DFT results

lanthanum aluminum sulfide (LaAlS$_{3}$) (R$\bar{3}$c) / DFT-PBEsol / lowest optical phonon at the zone centre (negative if imaginary): 28.14 cm⁻¹
TiSnN$_{2}$H$_{2}$ (P4mm) / TASK / density of states within about 0.2 eV of the Fermi level: 0.191 states/eV per atom
magnesium copper mercury oxide (Mg$_{2}$CuHg$_{3}$O$_{6}$) (C2/m) / DFT-r2SCAN / energy of formation: -1.27 eV per atom
Cd2Sc3AlO8 (R-3m) / DFT-r2SCAN / density: 4.909 g/cm³ / mean distance to the nearest neighbour: 2.037 Å / lattice constant a: 6.336 Å / lattice constant c: 15.02 Å / mean distance from the Cd site to its 4 nearest neighbours: 2.186 Å
kyanite (Al$_{2}$SiO$_{5}$), +1% (001) biaxial strain / rigid-ion Morse (force field) (remark: doubtful: a label or description may not fit the structure that was computed) / energy relative to the unstrained cell: 1.914 meV/atom / mean in-plane stress, positive in tension: 3.313 GPa
C7H8S (P21), at 4 GPa / HSE06+D3 / volume: 8.5 Å³ per atom
titanium cobalt nickel silicide (Ti$_{2}$CoNiSi$_{4}$) (Pm) / DFT-HSE06 / volume: 12.6 Å³ per atom
magnesium zinc selenide (MgZn$_{3}$Se$_{4}$) (P$\bar{4}$m2) / DFT-PBEsol / energy of formation: -0.79 eV per atom
beta-TeO$_{3}$ / DFT-PBEsol / volume: 11.7 Å³ per atom [experimental value: volume 11.27 Å³/atom (diffraction)]
Au-Ag compound Au$_{3}$Ag$_{7}$ (C2/m) / DFT-PBEsol / energy of formation: -0.05 eV per atom
Mn-Fe compound MnFe (P4/nmm) / DFT-PBEsol (remark: doubtful) / net moment: 1.49 μB per atom
LiNbCoAl (F-43m) / DFT-PBEsol / computed band gap: 0.48 eV
Sb$_{2}$OS$_{2}$ (C2/m) / GW (G0W0 from PBEsol) / computed smallest direct gap: 1.827 eV
UCoGa5 (P4/mmm), +1% uniaxial strain along [001] / DFT-r2SCAN / lowest optical phonon at the zone centre (negative if imaginary): 104.2 cm⁻¹
V-Ni compound VNi$_{7}$ (Fm$\bar{3}$m), +3% equibiaxial strain in (001), other strain components zero / DFT (LDA) / net moment: 0.13 μB per atom
Al4Se4TeS (Pmm2), -3% biaxial strain in the (100) plane / GW (G0W0 from r²SCAN) / computed smallest direct gap: 3.636 eV